DFT results

We ran PBEsol+D3(BJ) on wurtzite CdSe in P63mc (+0.5% uniaxial strain along [0001]) and found that its volume per atom is 27.1 Å3/atom. When unstrained CdSe (P63mc) is measured, the volume is 28.05 Å³/atom (diffraction).
We ran EAM (force field) on FeCo₂NiAl₈ in P4/mmm (at a pressure of 4 GPa) and found that its volume per atom is 16.3 Å3/atom.
When CdZnS2 in I-42d is calculated with DFT (PBE), the volume per atom is 22.9 Å3/atom.
When ordered Ga₀.₅Al₀.₅As₀.₅Sb₀.₅ in R3m is calculated with DFT (PBE), the volume per atom is 26.9 Å3/atom.
We ran DFT (PBEsol) on Mn₂Te₃ in R3̄c (+1.6% equibiaxial strain in (0001)) and found that its volume per atom is 22.5 Å3/atom.
When Sn3SiO8 in R-3 is calculated with DFT (PBE), the volume per atom is 10.4 Å3/atom.
We ran DFT (PBEsol) on CaCdAsI in Pmm2 and found that its volume per atom is 37.3 Å3/atom.
When IrPdSi₄ in R3̄m (at a pressure of 2 GPa) is calculated with r2SCAN meta-GGA, the volume per atom is 15.4 Å3/atom.
When RbPbI₂Br in P4/mmm (at a pressure of 4 GPa) is calculated with PET-OMAD-S (machine-learned potential), the volume per atom is 39.1 Å3/atom.
We ran DFT (PBE) on ordered Hf₀.₂₅Zr₀.₂₅Ti₀.₅O₂ in I4̄ and found that its volume per atom is 10.9 Å3/atom.
When YInN2 in R-3m is calculated with DFT (PBE), the volume per atom is 14.0 Å3/atom.
We ran r2SCAN+D3(BJ) on anatase HfO₂ in I4₁/amd and found that its volume per atom is 13.9 Å3/atom. Experiment gives HfO2 (P21/c) a volume of 11.53 Å³/atom (diffraction).
We ran GFN1-xTB (tight binding) on brookite TiO₂ in Pbca and found that its volume per atom is 9.6 Å3/atom. In the lab, it shows a volume of 10.72 Å³/atom (diffraction).
We ran PET-MAD-S 1.6 (machine-learned potential) on Mg₅CdO₆ in C2/m and found that its volume per atom is 10.0 Å3/atom.
When InAlSb2 in P-4m2 (at 2 GPa) is calculated with r2SCAN meta-GGA, the volume per atom is 31.0 Å3/atom.
When ordered Si₀.₅Sn₀.₅ in P3m1 (-1% equibiaxial strain in (0001)) is calculated with DFT-LDA, the volume per atom is 25.4 Å3/atom.